Crystal & Space group & Case & Theory & Remark & Result & experiment \\
\hline
LaAuO$_2$ & R$\bar{3}$m, rhombohedral & biaxial ε$_∥$ = +1.5%, (0001) plane & PBEsol & - & volume 19 Å³/atom & - \\
PtGe$_2$ & Pnnm, orthorhombic & - & r2SCAN & - & lattice constant a 5.763 Å; lattice constant b 6.233 Å; lattice constant c 2.956 Å; density 10.64 g/cm³; mean distance to the nearest neighbour 2.505 Å; shortest distance from Ge to its first shell of neighbours 2.498 Å & a = 5.779, b = 6.197, c = 2.914 Å (diffraction, on the paper's own axes) \\
V5Pd & Cmmm & -2.25% uniaxial strain along [001], other dimensions held & SevenNet-l3i5 (machine-learned potential) & - & energy relative to the unstrained cell 5.419 meV/atom; uniaxial stress, positive in tension -5.800 GPa & - \\
Bi$_4$O$_7$ & P$\bar{1}$, triclinic & biaxial ε$_∥$ = +1.5%, (100) plane & PBEsol & - & energy relative to the unstrained cell 3.584 meV/atom; mean in-plane stress, positive in tension 2.406 GPa & - \\
K$_2$Li$_2$Cd$_2$Se$_3$S & C2, monoclinic & - & r2SCAN & - & formation energy -1.2 eV/atom & - \\
Y$_2$LuGaO & P4/mmm, tetragonal & 15 GPa & HSE06 & - & density of states within about 0.2 eV of the Fermi level 0.413 states/eV per atom & - \\
CaMg$_5$P$_4$ & P$\bar{3}$m1, trigonal & - & HSE06 & - & calculated band gap 2.0 eV & - \\
ZnBiInS4 & Imma & - & PBEsol & doubtful & mean electronic relative permittivity 9.328; mean lattice thermal conductivity at 300 K 2.604 W/(m K); mean lattice thermal conductivity at 300 K with a single isotope of each element 2.608 W/(m K); long-wavelength refractive index (mean over directions) 3.054 & - \\
litharge (PbO) & - & +1.6% strain applied along the [100] axis & LDA & - & calculated smallest direct gap 2.131 eV & unstrained PbO (P4/nmm): smallest direct gap 2.84 eV (300 K, optical absorption) \\
BaSeBr & Immm, orthorhombic & -4.5% strain applied along the [010] axis & r2SCAN & - & longest distance from Se to its first shell of neighbours 2.405 Å; mean transverse strain 1.387 % & - \\
PtPd$_5$ & Cmmm, orthorhombic & - & mBEEF & - & density of states within about 0.2 eV of the Fermi level 1.844 states/eV per atom & - \\
Bi$_2$InSbSe$_6$ & Pm, monoclinic & - & r²SCAN+D3(BJ)-ATM & - & formation energy -0.4 eV/atom & - \\
HfNb$_2$MoC$_4$ & P2/m, monoclinic & - & PET-OMat-S (machine-learned potential) & - & lowest optical phonon at the zone centre (negative if imaginary) -89.53 cm⁻¹ & - \\
CaMgSe$_2$ & R$\bar{3}$m, rhombohedral & - & PBEsol & - & elastic Debye temperature 347.1 K & - \\
NaAgPtH$_6$ & P312, trigonal & - & r2SCAN & - & formation energy -0.1 eV/atom & - \\
Au$_2$InSn & R3m, rhombohedral & - & LDA & doubtful: it includes the strain energy of another functional's geometry & formation energy -0.1 eV/atom & - \\
PbMg$_4$S$_3$Se$_2$ & C2/m, monoclinic & - & HSE06 & - & calculated smallest direct gap 3.017 eV; hole mass (harmonic mean over directions) 0.429 m_e & - \\
KTaO$_3$ & Pm$\bar{3}$m, cubic & - & PET-OMAD-S (machine-learned potential) & without LO-TO splitting & highest zone-center phonon 525 cm-1 & highest zone-centre phonon 838 cm⁻¹ (cubic perovskite, 232 K, infrared reflectance) \\
Li4HF3 & Pm-3m & +1.5% shear strain between [110] and [001] & PBEsol & without LO-TO splitting & highest zone-center phonon 947 cm-1 & - \\
RbNa2AgO2 & Pnnm & on the lattice of RbNa2AuO2 & HSE06 & without LO-TO splitting & highest zone-center phonon 564 cm-1 & - \\
SrTlO6I & P312 & - & r²SCAN+D3(BJ)-ATM & - & lowest optical phonon at the zone centre (negative if imaginary) 53.27 cm⁻¹; mean electronic relative permittivity 3.548; long-wavelength refractive index (mean over directions) 1.884 & - \\
ScLu$_2$AlO$_6$ & C2/m, monoclinic & - & MACE-MPA-0 (machine-learned potential) & - & volume 11 Å³/atom & - \\
Si$_3$Ge$_2$Sn & I$\bar{4}$m2, tetragonal & 2 GPa & PET-MAD-S 1.6 (machine-learned potential) & - & volume 23 Å³/atom & - \\
Sn$_2$Zn$_3$Te$_5$ & I$\bar{4}$m2, tetragonal & - & PBEsol & - & lowest optical phonon at the zone centre (negative if imaginary) -36.40 cm⁻¹ & - \\
TlInSeCl$_6$ & I$\bar{4}$, tetragonal & -1.6% strain applied along the [001] axis & PBEsol & - & volume 26 Å³/atom & - \\
RbYRuH6 & F-43m & - & N12 & - & lowest optical phonon at the zone centre (negative if imaginary) 60.90 cm⁻¹; mean electronic relative permittivity 5.369; long-wavelength refractive index (mean over directions) 2.317; birefringence (extraordinary less ordinary index) 0.000 & - \\
InGa$_2$AlSb$_4$ & R3m, rhombohedral & - & vdW-DF & - & calculated band gap 0.0 eV & - \\
ordered Sn$_{0.1}$Ge$_{0.3}$Si$_{0.6}$ & Imm2, orthorhombic & (100) in-plane biaxial strain of +3%, no out-of-plane cell relaxation & GFN1-xTB (tight binding) & - & lowest optical phonon at the zone centre (negative if imaginary) 47.76 cm⁻¹ & - \\
CdHgZn$_4$S$_2$Te$_4$ & C222, orthorhombic & - & PET-MAD-S 1.6 (machine-learned potential) & - & shear modulus (Hill average) 21.42 GPa; Young's modulus (Hill average) 56.38 GPa; highest zone-centre vibration of the computed cell 256.5 cm⁻¹; energy of mixing from CdZn2STe2 and HgZn2STe2 in the I-4m2 structure 0.105 meV/atom; Poisson's ratio (Hill average) 0.316; longitudinal speed of sound in a polycrystal 3.697 km/s & - \\
YScIn$_2$N$_4$ & R3m, rhombohedral & -2% strain applied along the [0001] axis & PET-OMat-S (machine-learned potential) & - & energy relative to the unstrained cell 4.561 meV/atom; uniaxial stress, positive in tension -5.492 GPa & - \\
Mg$_2$Hg$_4$Se$_5$S & Cm, monoclinic & - & DSH & - & calculated band gap 1.3 eV & - \\
MgHg$_4$STe$_4$ & I$\bar{4}$m2, tetragonal & 6 GPa & PBEsol & - & volume 29 Å³/atom & - \\